chromium iron iridium nitride (CrFe5Ir2N2) (I4/mmm) / PBEsol (remark: doubtful) / cell volume per atom 11 Å^3/atom
GeC (R-3m), -1.5% equibiaxial strain in (10-10) / GFN1-xTB (tight binding) / cell volume per atom 13 Å^3/atom
intermetallic LuSc3Zn2In2 (I4mm) / r2SCAN / cell volume per atom 21 Å^3/atom
titanium aluminum germanide (Ti4AlGe) (I422) / PET-OMAD-S (machine-learned potential) / cell volume per atom 16 Å^3/atom
4Hb-TaS2, -0.5% equibiaxial strain in (0001) / HSE06+D3(BJ) / cell volume per atom 18 Å^3/atom; vs expt.: unstrained TaS2 (Fmm2): volume = 35.06 Å³/atom (diffraction)
La3SbBi2 (Immm) / PET-OMat-S (machine-learned potential) / cell volume per atom 36 Å^3/atom
intermetallic BaCuSn (P-6m2) / r2SCAN / cell volume per atom 30 Å^3/atom
CdSnGeO5 (C2/c) / MACE-MPA-0 (machine-learned potential) / cell volume per atom 13 Å^3/atom
D019 TiAl3 / HSE06 / cell volume per atom 16 Å^3/atom
PtAu2 (C2/m), -2.4% uniaxial strain along [100] / CHGNet 0.3.0 (machine-learned potential) / cell volume per atom 17 Å^3/atom
Au (Fm-3m) / r2SCAN+D4 / cell volume per atom 17 Å^3/atom; vs expt.: volume = 16.96 Å³/atom (diffraction)
Ti3Cu2 (I4/mmm) / r2SCAN / cell volume per atom 15 Å^3/atom
BeIn2SiN4 (I-42m) / PBEsol / cell volume per atom 12 Å^3/atom
zinc blende CuBr, P = 2 GPa / GFN1-xTB (tight binding) / cell volume per atom 24 Å^3/atom; vs expt.: CuBr (F-43m) at ambient pressure: volume = 23.09 Å³/atom (diffraction)
Na2LaBiTeS3 (Pm), +0.5% uniaxial strain along [001] / PBEsol / cell volume per atom 26 Å^3/atom
fluorite-type CoSi2 (Fm-3m) / HSE06 / cell volume per atom 12 Å^3/atom; vs expt.: volume = 12.87 Å³/atom (diffraction)